formula, symmetry, case, theory, remark, result, experimental value
TaAs2, C2/m, -1% biaxial strain in the (001) plane, DFT (PBEsol), -, energy difference ΔE with respect to the unstrained lattice 3.657 meV per atom; direction-averaged in-plane stress σ_ip (positive for tension) -3.305 GPa, -
orthorhombic HfPd6Al, #65, P4/mmm-type ordering, DFT (PBEsol), -, mean atomic volume 14.9 A^3/atom, -
HfS2, -, freestanding sheet, rev-vdW-DF2, -, IP 6.66 eV, -
tetragonal Sr2Cd3ZnGa4, #115, -, hybrid DFT (HSE06), doubtful, "near-Fermi-level density of states (DOS, window half-width ≈ 0.2 eV) 0.305 states/eV per atom", -
D024 ZrPd3, P63/mmc, -, optPBE-vdW, -, "near-Fermi-level density of states (DOS, window half-width ≈ 0.4 eV) 0.220 states/eV per atom", -
hexagonal VNiGe, #189, -, SevenNet-l3i5 (machine-learned potential), -, K_0 176 GPa, -
tetragonal Mn2GeSe4, #121, -, hybrid DFT (HSE06), -, magnetic moment 0.00 μB/atom, -
orthorhombic CSe2, #64, -, hybrid DFT (HSE06), doubtful: it includes the strain energy of another functional's geometry, formation energy from the elements 0.72 eV atom⁻¹, -
rhombohedral Sc2TiBiO6, #146, -, DFT (PBEsol), -, maximum site-projected spin moment 0.295 μ_B, -
tetragonal Mg2Sc2Co, #139, at 8 GPa, PBEsol+SOC, -, computed VBM–CBM gap 0.00 eV, -
tetragonal LiInGeS4, #82, -, GAM, -, K_0 27 GPa, -
rhombohedral AlCuS2, #166, -, mBEEF, -, hole effective mass (harmonic mean over directions) 0.777 m0, "AlCuS2 (I-42d): hole mass 1.1 m_e (single crystal, heavy holes, topmost valence band V1, from exciton translation mass 1.0-1.3, exciton reflectivity analysis)"
orthorhombic Li3NbS2Se2, #35, -, hybrid DFT (HSE06), -, mean atomic volume 29.4 A^3/atom, -
orthorhombic Ir3B2, #74, -1.5% [001] uniaxial strain, DFT (r2SCAN), -, longest Ir–X distance (X = first-shell neighbor) 2.311 Å; strain averaged over the two transverse directions 0.435 %, -
cubic CmPt2, #227, at 6 GPa, DFT (PBEsol), -, mean atomic volume 17.9 A^3/atom, -
orthorhombic Y3Cu4Ge4, #71, -, DFT (PBEsol), -, mean atomic volume 17.0 A^3/atom, -
NiAs-type TiSe, -, -, DFT (PBEsol), -, "near-Fermi-level density of states (DOS, window half-width ≈ 0.2 eV) 0.559 states/eV per atom; average band velocity magnitude at E_F 2.486 10⁵ m/s", -
tetragonal Sr3Al2O6, #139, -2.4% isotropic strain within the (100) plane, PBEsol+D3(BJ), -, computed VBM–CBM gap 2.15 eV, unstrained Sr3Al2O6 (Pa-3): band gap 6.3 eV
orthorhombic MnPd11, #71, -1.6% isotropic strain within the (001) plane, PET-OMat-S (machine-learned potential), not the ground state, mean atomic volume 15.1 A^3/atom, -
Ti6IrGa2, P-62m, -, r²SCAN+rVV10, -, formation energy from the elements -0.52 eV atom⁻¹, -
cubic VMnFeGa, #216, +3.6% [111] uniaxial strain, WC, -, magnetic moment 0.24 μB/atom, "unstrained VMnFeGa (alloy, disordered L2_1-type Heusler, Fe/Mn mixed 50:50, Fm-3m): saturation moment per atom 0.23 μB (5 K, isothermal magnetization)"
rhombohedral Ti3MoN4, #166, -, MACE-MPA-0 (machine-learned potential), -, frequency of the lowest Γ-point optical mode (negative values denote imaginary frequencies) 110.5 cm-1, -
tetragonal Eu3TiPt4, #123, -, DFT (PBEsol), -, formation energy from the elements -0.85 eV atom⁻¹, -
orthorhombic ScMnPb, #62, -, PET-OMat-S (machine-learned potential), -, frequency of the lowest Γ-point optical mode (negative values denote imaginary frequencies) 46.84 cm-1, -
monoclinic Pd5Cu3, #12, -, r²SCAN+D3(BJ)-ATM, -, "near-Fermi-level density of states (DOS, window half-width ≈ 0.4 eV) 1.126 states/eV per atom; ΔE relative to P4/mmm 76.99 meV per atom", -
Si5Se5S, Cm, -, DFT (PBEsol), -, "near-Fermi-level density of states (DOS, window half-width ≈ 0.4 eV) 0.325 states/eV per atom", -
tetragonal CrNi2Ga, #123, -, MACE-MPA-0 (machine-learned potential), -, frequency of the lowest Γ-point optical mode (negative values denote imaginary frequencies) 117.3 cm-1, -
orthorhombic HfTi2N2, #71, -, DFT (LDA), -, "near-Fermi-level density of states (DOS, window half-width ≈ 0.2 eV) 0.399 states/eV per atom", -
tetragonal Co2AgCu, #99, -, HISS, -, computed VBM–CBM gap 0.00 eV, -
alpha-V2O5, Pmmn, +0.75% shear strain between [010] and [001], revPBE0, -, computed VBM–CBM gap 4.02 eV, "unstrained V2O5 (Pmmn): optical gap 2.31 eV (powder, diffuse reflectance)"
Pb3CdSeTe3, Cm, -, DFT (LDA), -, computed VBM–CBM gap 0.47 eV, -
tetragonal WRhNi2, #139, -1.5% isotropic strain within the (100) plane, AM05, -, average band velocity magnitude at E_F 3.292 10⁵ m/s; energy difference ΔE with respect to the unstrained lattice 5.928 meV per atom; direction-averaged in-plane stress σ_ip (positive for tension) -5.322 GPa, -